DFT results

| Compound | Symmetry | Method | Mean atomic volume [Å³ per atom] | experiment |
|---|---|---|---|---|
| Ga6Y | Pm-3m, no. 221 | DFT (PBEsol) | 29 | Ga6Y (P4/nbm): volume = 19.07 Å³/atom (diffraction) |